Computed values

Crystal; Symmetry; Case; experiment; Functional; Calculated E_gap [eV]
intermetallic Ba3Ag3AuIn2; Cm; -; -; DFT-r2SCAN; 0.00
Na3Ba3Sb2Bi; P-62m; applied [11-20]–[0001] shear of +1.2%; -; DFT-r2SCAN; 1.13
zirconium boride Zr3B2; P4/mbm; -; -; v2-sregTM; 0.00
stannite Cu2HgGeS4; -; -; Cu2HgGeS4 (high-temperature orthorhombic, Pmn21): band gap 1.6 eV; sX-LDA; 1.28
Cd2BiPS6; Cmc21; -; -; B3LYP; 2.36
Y3Sc3RhPbSi; P-6; -; -; DFT-HSE06; 0.00
Ta16Cu2Au2AlGa3; I422; at 3 GPa; -; DFT-PBEsol; 0.00
magnesium manganese oxide MgMn2O8; P-3m1; -; -; HSE06+D3(BJ); 2.84
HgSbAs; P3m1; -; -; HSE12s; 0.00
scandium gallium phosphide Sc5GaP6; P4/mmm; -; -; DFT-r2SCAN; 0.00
intermetallic Ba5Ga5Sn; P-6m2; -; -; N12; 0.00
titanium cobalt iridium phosphide Ti4Co3IrP4; P-43m; -; -; GW (G0W0@HSE06); 1.54
zirconium gallium boride Zr2GaB; R-3m; -; -; DFT-HSE06; 0.00
barium iron nickel phosphide BaFeNiP2; F222; -; -; DFT-PBEsol; 0.00
K4AuCuAsP; Cm; -; -; HSE12; 1.93
CrMoN2; P4/mmm; -; -; optB88-vdW; 0.00
hafnium tantalum molybdenum germanide Hf2TaMoGe2; Pmc21; -; -; DFT-r2SCAN; 0.00
intermetallic Pt2Cu3; I4/mmm; -; -; DFT (LDA); 0.00
intermetallic Mn2Mg5Ga; Pbam; -; -; DFT-HSE06; 0.00
intermetallic Mg4Sc6HfZr; I4/mmm; under biaxial strain of +2% in the (001) plane; -; HISS; 0.00
scandium hafnium tantalum oxide ScHfTaO6; P-31c; -; -; SCAN; 3.98
intermetallic Co2Ag2Ru; I4mm; -; -; DFT-HSE06; 0.00
delafossite CuGaO2; -; uniaxial strain ∥ [11-20]: +1.5%; unstrained CuGaO2 (R-3m): band gap 2.55 eV (powder, optical absorption); PBE0; 3.11
Ta2BSe2; R-3m; -; -; r²SCAN+D3(BJ); 0.00
rhombohedral LaFeO3; R-3c; -; -; PBEsol+DMFT; 2.84
C5H8NO3PSe; P21/c; -; -; DD-RSH-CAM; 5.17
rhombohedral Bi2Te3; -; -; band gap 0.15 eV (tellurobismuthite); HSE06+D3; 0.80
intermetallic V3In; P4/mmm; -; V3In (A15, Pm-3n): band gap 0 eV (a metal, no gap); HISS; 0.00
Cd5HgSTe5; Pmm2; -; -; TASK; 1.32
PtCo3Si8; Cmmm; -; -; DFT (LDA); 0.00
ZrSiC2; R3m; -; -; DFT-r2SCAN; 0.83
copper zinc indium selenide Cu2ZnIn2Se5; Cm; -; -; r²SCAN0; 1.59